compound, space group, case, theory, remark, result, observed
AlBiSe, #11, "+2.4% uniaxial strain along [010], other dimensions held", HSE06+D3(BJ), -, computed band gap 1.1 eV, -
ZnLaSn, #129, on the lattice of MgLaSn, DFT (r2SCAN), -, "density of states within about 0.2 eV of the Fermi level 0.736 states/eV per atom; Drude plasma energy (mean over directions) 3.210 eV; Drude plasma energy (in the basal plane) 3.609 eV; Drude plasma energy (along c) 2.205 eV; resistivity times mean free path, ρλ (mean over directions) 20.10 10⁻¹⁶ Ω m²; resistivity times mean free path, ρλ (in the basal plane) 17.06 10⁻¹⁶ Ω m²", -
CsH2PO3S, #8, -, r2SCAN50, -, computed smallest direct gap 8.617 eV, -
SnZn4S5, #44, on the lattice of SnZn4Se5, DD-RSH-CAM+SOC, "doubtful: the cells may differ in a second way, such as a distortion that only some of them made, so their differences needn't come from the stated change", computed band gap 2.7 eV, -
GaAl2P2As, #119, +4.5% biaxial strain in the (001) plane, hybrid DFT (HSE06), -, computed smallest direct gap 1.780 eV, -
BaSrSc2Se6, #8, -, DFT (r2SCAN), without LO-TO splitting, highest zone-center phonon frequency 270 cm-1, -
InAl4Sb5, Imm2, -, PET-OMAD-S (machine-learned potential), -, shear modulus (Hill average) 26.43 GPa; Young's modulus (Hill average) 67.32 GPa; Poisson's ratio (Hill average) 0.274; Vickers hardness (empirical estimate) 3.991 GPa; longitudinal speed of sound in a polycrystal 4.299 km/s; transverse speed of sound in a polycrystal 2.400 km/s, -
Pd8CuAu, #65, -, BEEF-vdW, -, density of states within about 0.4 eV of the Fermi level 1.515 states/eV per atom; energy of mixing from Pd4Cu and Pd4Au in the I4/mmm structure 0.303 meV/atom, -
RbKSe, P42/mmc, -, PET-OMAD-S+D3(BJ) (machine-learned potential), -, lowest optical phonon at the zone centre (negative if imaginary) 61.68 cm⁻¹; mean lattice thermal conductivity at 300 K 1.671 W/(m K); lattice thermal conductivity across the c axis at 300 K 1.714 W/(m K); lattice thermal conductivity along the c axis at 300 K 1.584 W/(m K); mean lattice thermal conductivity at 300 K with a single isotope of each element 1.679 W/(m K), -
MgY4Se7, Cm, +1% uniaxial strain along [010], DD-RSH-CAM, -, computed band gap 1.7 eV, -
Al5P3AsSb, #160, -, DFT-PBEsol, -, formation energy -0.4 eV/atom, -
SrMgOTe, #186, -, SevenNet-l3i5 (machine-learned potential), without LO-TO splitting, highest zone-center phonon frequency 544 cm-1, -
La4S2TeSeH4, #12, -, DFT (r2SCAN), -, lattice constant a 17.61 Å; lattice constant b 4.121 Å; lattice constant c 7.150 Å; density 5.813 g/cm³; mean distance to the nearest neighbour 2.609 Å; β of the conventional cell 113.9 °, -
Li2Sc2STe3, #5, -, DFT (r2SCAN), doubtful, hole mass (harmonic mean over directions) 2.287 m_e, -
Nb2PbC, #194, on the lattice of Nb2GaC, hybrid DFT (HSE06), -, density of states within about 0.2 eV of the Fermi level 0.328 states/eV per atom, -
Mn2NiPt9, #164, -, PET-OMat-S (machine-learned potential), without LO-TO splitting, highest zone-center phonon frequency 202 cm-1, -
Sc2PbSb, #166, -, DFT (LDA), -, formation energy -0.7 eV/atom, -
Cu2ZnSiS4, #7, -1% uniaxial strain along [100], hybrid DFT (HSE06), -, volume 18 Å³/atom, "unstrained Cu2ZnSiS4 (Pmn21): volume 18.26 Å³/atom (296 K, diffraction)"
Ta2IrAl3, #194, -, DFT-PBEsol, -, lowest optical phonon at the zone centre (negative if imaginary) 54.78 cm⁻¹; resistivity from phonons at 300 K (in the basal plane) 67.56 μΩ cm; resistivity from phonons at 300 K (along c) 31.45 μΩ cm; electron-phonon coupling constant λ 0.477; electrons' mean free path at 300 K 3.934 nm, -
TiPd4, #87, on the lattice of TiCu4, DFT (r2SCAN), -, "density of states within about 0.2 eV of the Fermi level 0.816 states/eV per atom; Drude plasma energy (mean over directions) 3.135 eV; Drude plasma energy (in the basal plane) 3.105 eV; Drude plasma energy (along c) 3.195 eV; resistivity times mean free path, ρλ (mean over directions) 13.04 10⁻¹⁶ Ω m²; resistivity times mean free path, ρλ (in the basal plane) 14.17 10⁻¹⁶ Ω m²", -
B2 CoAl, #221, -, vdW-DF-cx, -, density of states within about 0.2 eV of the Fermi level 0.495 states/eV per atom; mean Fermi velocity 3.075 10⁵ m/s, -
La3PSe2, #12, -, HSEsol, -, volume 27 Å³/atom, -
RbScTe2, #194, -, DFT-PBEsol, -, hole mass (harmonic mean over directions) 0.312 m_e; shear modulus (Hill average) 18.83 GPa; Young's modulus (Hill average) 47.34 GPa; elastic constant C11 54.92 GPa; elastic constant C12 21.00 GPa, -
LaAg2Al2, #139, +3% uniaxial strain along [110], DFT-PBEsol, without LO-TO splitting, highest zone-center phonon frequency 346 cm-1, -